DFT results

Task: estimate the DFT-PBEsol result for a sheet of GaN.
Answer: E_vac − E_CBM 3.05 eV

Task: estimate the PET-MAD-S 1.6 (machine-learned potential) result for Al (Fm-3m).
Answer: volume per atom 15.9 A^3/atom
In experiments on Al (Fm-3m), the volume is 16.41 Å³/atom (diffraction).

Q: What does rev-vdW-DF2 give for Sc2GaAl2N5 (C2/m)?
A: The volume per atom is 9.9 A^3/atom.

Q: What does PBE+D3(BJ) give for MoSSe (P-6m2)?
A: The volume per atom is 18.4 A^3/atom.

Task: estimate the DFT-r2SCAN result for Zn8S5Se3 (P3m1).
Answer: volume per atom 20.7 A^3/atom

Q: What does PBE+D3 give for Bi3SbTe6 (R3m) (remark: doubtful: it includes the strain energy of another functional's geometry)?
A: The ΔE_f is -0.21 eV/atom.

Task: estimate the PBE+U result for Ba3HfTi2O9 (P4/mmm).
Answer: average electron effective mass 0.73 m₀

Q: What does DFT-PBE give for BaMnAu2 (P4/mmm) (+0.5% biaxial strain in the (110) plane)?
A: The electronic DOS in a window of about ±0.2 eV centered on the Fermi energy is 0.648 states/eV per atom, the mean Fermi velocity ⟨v_F⟩ is 4.958 10⁵ m/s, the spin polarisation in the vicinity of the Fermi level is -42.41 % and the maximum local spin moment is 4.199 μ_B.

Task: estimate the HSE03 result for MnSb2Se4 (C2/m) (spins alternating (001) planes).
Answer: magnetization M 0.00 μB/atom

Task: estimate the DFT-r2SCAN result for Hf2ZrMoN4 (P4mm) (at 2 GPa).
Answer: electronic DOS in a window of about ±0.2 eV centered on the Fermi energy 0.409 states/eV per atom

Q: What does DFT-PBE give for Li2BiNbO6 (R3)?
A: The volume per atom is 11.4 A^3/atom.

Q: What does DFT-r2SCAN give for CoNi3Ge2Si2 (Pmm2) (-2.4% uniaxial strain along [010])?
A: The a is 3.173 Å, the lattice parameter b is 3.205 Å, the lattice constant c is 18.93 Å, the theoretical density is 7.529 g/cm3, the mean nearest-neighbour distance is 2.332 Å and the shortest center-to-vertex distance in the Ni coordination polyhedron is 2.259 Å.